Calculated properties

formula & space group & case & theory & remark & result & experiment \\
\hline
intermetallic Ta$_{5}$W$_{6}$Mo & Immm & Ta$_\text{W}^{0}$ center (next to 1 Mo and 7 Ta), 24 atoms/cell & GGA-PBEsol & - & DOS within ~0.4 eV of E$_{F}$ 0.635 states/eV per atom & - \\
Al$_{2}$Te$_{2}$ClI & Cm & V$_\text{Te}^{0}$ center (site 2 of 2), 36-atom supercell, elemental reference states & MS0 & doubtful: it includes the strain energy of another functional's geometry & formation energy 2.5 eV & - \\
lithium gold carbide (LiAuC$_{2}$) & P$\bar{6}$m2 & (11$\bar{2}$0) facet, slab thickness = 5.6 Å & LDA & doubtful: it includes the strain energy of another functional's geometry & surface energy γ 0.4 J/m2 & - \\
PbSnSTe & P2$_{1}$/m & (010) facet, slab thickness = 4.3 Å & HSE & - & theoretical bandgap 1.8 eV & - \\
Sr4HfCoO8 & Cmmm & neutral Sr vacancy (site 2 of 2), 28-atom cell & HISS & doubtful & theoretical largest E$_{g}$ near the Fermi energy 1.911 eV & - \\
copper sulphate & P2$_{1}$/m & ultrathin sheet, 3-layer & HISS & not the ground state; doubtful & effective mass of electrons 3.21 m0 & - \\
Heusler LiNi$_{2}$Ge & - & Ni$_\text{Ge}^{0}$ center, 32 atoms/cell & GGA-PBEsol & - & DOS within ~0.4 eV of E$_{F}$ 0.662 states/eV per atom & - \\
intermetallic Co$_{3}$Pt$_{4}$Ni$_{2}$ & - & film with its surfaces parallel to the (100) planes, around 8 Å in thickness, indices relative to the ordered structure's axes, outermost Pt exchanged for Cu & HSE & - & DOS within ~0.2 eV of E$_{F}$ 0.339 states/eV per atom; electron spin polarization in an energy window around E$_{F}$ -22.51 %; largest single-site spin moment (m$_{max}$) 2.300 μB & - \\
platinum tin molybdenum sulfide (PtSnMoS$_{6}$) & P312 & ultrathin sheet, 3-layer & HSE & - & theoretical direct band gap 0.392 eV & - \\
intermetallic Mg$_{4}$Au$_{2}$Zn & R$\bar{3}$m & In$_\text{Zn}$ center, 1-in-7 replacement & HSE & - & substitution energy E$_{sub}$ 0.2 eV & - \\
Ga5AlP3Sb3 & Pmm2 & neutral Al-on-P antisite (site 3 of 3), 24-atom cell, from the pure elements & r²SCAN+D4 & doubtful: it includes the strain energy of another functional's geometry & formation energy 3.2 eV & - \\
Ba2MgPd4In3 & P-4m2 & neutral Mg-on-Pd antisite (site 1 of 3), 30-atom cell, from the pure elements & PET-OMAD-S (machine-learned potential) & - & formation energy 0.9 eV & - \\
Mg4SnSiO8 & C2/m & neutral O vacancy (next to 3 Mg and 1 Sn), 28-atom cell, from the pure elements & MACE-MPA-0+D3(BJ) (machine-learned potential) & - & formation energy 5.0 eV & - \\
ZrSn3TeS7 & Pm & - & LDA & - & DOS within ~0.4 eV of E$_{F}$ 0.146 states/eV per atom & - \\
barium cobalt oxide (BaCoO$_{2}$) & P3$_{1}$21 & - & rigid-ion Morse (force field) & - & cell volume per atom 17 Å³/atom & volume 16.62 Å³/atom (diffraction) \\
intermetallic Co$_{3}$Cu & P4/mmm & (110) facet, slab thickness = 8.7 Å & LDA & doubtful: it includes the strain energy of another functional's geometry & surface energy γ 2.8 J/m2 & - \\